Calculations on the (100) surface of Ge5Si [I-4m2] (8.1 Å film, hydrogen-capped) with PBE0@PBE yield an E_vac − E_CBM of 2.85 eV.
Calculations on a neutral missing iron atom in CoFe [Cmmm, orthorhombic] (32-atom simulation cell, Co-rich chemical potentials) with DFT-PBEsol yield an E_form of 1.93 eV.
Calculations on Al2InNP2 (11-20) [P3m1, trigonal] (7.5 Å thick film) with DFT (LDA) yield an E_vac − E_VBM of 5.39 eV.
Calculations on RuY3 (010) [Pnma, orthorhombic] (4.5 Å thick film) with DFT-HSE06 yield a WF of 2.67 eV.
Calculations on Be2Ir4GaAl [R-3m] with TPSS (remark: doubtful: the average over energy may be far from the value at the Fermi level itself, and can even change the other way) yield a DOS within ~0.4 eV of E_F of 0.282 states/eV per atom.
With DFT (LDA), we obtain for a neutral Cr vacancy in AuCrO2 [C2/m] (32-atom cell, from the pure elements) an E_form of 3.14 eV.
With DFT-r2SCAN, we obtain for a neutral missing oxygen atom (next to 2 Al and 2 Co) in Al2Co3GeO8 [Imm2, orthorhombic] (supercell of 28 atoms) (remark: doubtful) a DOS within ~0.4 eV of E_F of 0.141 states/eV per atom and a spin polarisation of the electronic states near the Fermi level of -12.37 %.
Calculations on CoFe2Mn2 [C2/m, monoclinic] with MEAM (force field) yield a softest optical mode frequency at q = 0 (negative if unstable) of 82.29 1/cm.
With HSE06@PBE, we obtain for a freestanding sheet of C2GeO4Si3 [C2, monoclinic] (2 monolayers) (remark: doubtful) an E_vac − E_CBM of 3.91 eV.
With MACE-MPA-0 (machine-learned potential), we obtain for a neutral zinc-on-germanium antisite defect (site 2 of 2) in Ge2MgO6Zn [R3, rhombohedral] (supercell size: 40 atoms, reference: pure elements) an E_form of 3.58 eV.
With optB88-vdW, we obtain for a neutral Li interstitial in TiO2 [Pnma] (24-atom cell, O-rich) (remark: doubtful: it includes the strain energy of another functional's geometry) an E_form of -1.38 eV.
With PET-OMAD-S+D3(BJ) (machine-learned potential), we obtain for a neutral missing tantalum atom in ordered Ta0.5Nb0.5P [Pc, monoclinic] (supercell size: 32 atoms, reference: pure elements) an E_form of 4.25 eV.
With PBE+D3, we obtain for Cs3KO6Pb2 [Pm, monoclinic] (remark: doubtful: it includes the strain energy of another functional's geometry) a mixing energy relative to Cs2PbO3 and K2PbO3 in the Cmcm structure of 5.961 meV per atom.
With DFT-r2SCAN, we obtain for Al2PAs [P3m1] a computed widest band gap in the vicinity of the Fermi level of 1.965 eV and a computed energy of the lowest unoccupied state relative to the highest occupied state of 1.965 eV.
With WC, we obtain for Al2CTe (11-20) [R3m, rhombohedral] (3.6 Å thick film) (remark: doubtful: it includes the strain energy of another functional's geometry) a surface energy per unit area of 0.61 J m⁻².
With DFT-PBEsol, we obtain for ordered Mg0.25Zn0.75F2 [Immm, orthorhombic] (remark: doubtful) a harmonic mean of the directional hole effective masses of 1.958 m_e.
With DFT-PBE, we obtain for a neutral hydrogen interstitial in N5Sc4Y [R-3m, rhombohedral] (supercell size: 30 atoms, reference: pure elements) (remark: doubtful: it includes the strain energy of another functional's geometry) an E_form of 0.89 eV.
With DFT-r2SCAN, we obtain for Ge4Si4Ti3Zr [C222, orthorhombic] a formation energy from the elements of -0.44 eV atom⁻¹.
With DFT-PBE, we obtain for CdHgSeTe (11-20) [R3m, rhombohedral] (8.9 Å thick film) (remark: doubtful: it includes the strain energy of another functional's geometry) a surface energy per unit area of 0.13 J m⁻².
Calculations on phosphorus incorporated on the selenium sublattice (site 2 of 3) in NbSe3TeW [P3m1, trigonal] (1 in every 12 substituted) with DFT (LDA) (remark: doubtful: the average over energy may be far from the value at the Fermi level itself, and can even change the other way) yield a DOS within ~0.4 eV of E_F of 0.476 states/eV per atom.
Calculations on WC-type NNb (11-20) (5.9 Å thick film) with DFT-PBEsol yield a surface energy per unit area of 3.16 J m⁻².
Calculations on C2TiV (110) [P4/mmm, tetragonal] (8.4 Å thick film) with DFT-r2SCAN yield a WF of 4.08 eV.
Calculations on scandium incorporated on the hafnium sublattice in CdI2-type HfS2 (+3% (0001) epitaxial strain, dopant fraction 1/9) with MACE-MPA-0+D3(BJ) (machine-learned potential) yield a substitution energy of 0.04 eV.
Calculations on antimony incorporated on the platinum sublattice in PtSeTe [P3m1, trigonal] (x_Sb = 16.7%) with DFT-PBE yield a DOS within ~0.4 eV of E_F of 0.360 states/eV per atom.
Calculations on a neutral missing germanium atom (site 2 of 2) in Ge2S3Sn [P3m1, trigonal] (supercell of 24 atoms) with DFT-PBEsol yield an average displacement of first-nearest-neighbor atoms away from the defect site of 0.095 angstrom and a maximum displacement of a host atom from its unrelaxed position of 0.254 angstrom.
With DFT-r2SCAN, we obtain for a freestanding sheet of ordered GaTe0.5Se0.5 (remark: doubtful) an E_vac − E_CBM of 3.66 eV.
Calculations on Al substituting for In in InSb [P3m1] (1 in 18) with r2SCANh yield a computed widest band gap in the vicinity of the Fermi level of 0.276 eV and a computed energy of the lowest unoccupied state relative to the highest occupied state of 0.276 eV. When undoped InSb (zinc blende, F-43m) is measured, the band gap is 0.17 eV (300 K, FTIR transmittance).
With DFT-PBEsol, we obtain for CaF4Zn [P4/mmm, tetragonal] a mean atomic volume of 11.8 A^3/atom. As measured, CaF4Zn (I41/a) has a volume of 13.00 Å³/atom (diffraction).
With HSE06@PBE, we obtain for the (010) surface of Au2O3 [Fdd2] (6.4 Å film) an E_vac − E_CBM of 6.33 eV.
With r2SCAN+rVV10, we obtain for ordered HfTe0.5Se1.5 [P-3m1, trigonal] a DOS within ~0.4 eV of E_F of 0.096 states/eV per atom.
Calculations on AlFe4GaO8 [F-43m, cubic] with PBE+U yield a computed E_g of 0.00 eV.
With SCAN, we obtain for ordered Mg0.8Zn0.2O (100) [C2/m, monoclinic] (4.3 Å thick film) (remark: doubtful: it includes the strain energy of another functional's geometry) a surface energy per unit area of 3.27 J m⁻².